Calculated properties

In the lab, LaS3Yb (Cmcm) shows a = 3.924, b = 12.632, c = 9.514 Å (on the paper's own axes). In the lab, LaS3Yb (α, YScS3 type, Pna21) shows a density of 5.57 g/cm³ (single crystal, X-ray). r²SCAN predicts that LaS3Yb [Cmcm] has a lattice constant c of 9.550 Å and a density of 5.719 g/cm³.